According to r2SCAN, CaAuO2 (space group C2/m) has a volume of 14.1 Å³/atom.

According to r2SCAN, Ni5Al6 (space group P-3m1) has a volume of 12.6 Å³/atom.

At the r2SCAN level, Pt8In2P (space group P4/mmm) shows a volume of 15.9 Å³/atom.

At the r2SCAN level, Mn2CoB2 (space group Cmmm) shows a volume of 9.2 Å³/atom.

According to r2SCAN, TaMn2Pd9 (space group P4/mmm) has a volume of 15.0 Å³/atom.

According to r2SCAN, ScRhSi2 (space group Pnma) has a volume of 15.1 Å³/atom. When it is measured, the volume is 15.06 Å³/atom (diffraction).

At the r2SCAN level, Nd3Co13B2 (space group P6/mmm) shows a volume of 13.3 Å³/atom. In experiments on it, the volume is 13.35 Å³/atom (diffraction).

At the r2SCAN level, TaW4 (space group I4/m) shows a volume of 16.2 Å³/atom.

At the r2SCAN+rVV10 level, ordered In0.75Ga0.25P (space group P-43m) shows a volume of 24.1 Å³/atom.

At the r2SCAN+rVV10 level, Ag3SnTe3 (space group P2_1/c) shows a volume of 30.2 Å³/atom.

At the r2SCAN+rVV10 level, Y4Bi3 (space group I-43d) shows a volume of 29.3 Å³/atom.

At the r2SCAN level, TaV4Tc3 (space group Im-3m) shows a volume of 14.0 Å³/atom.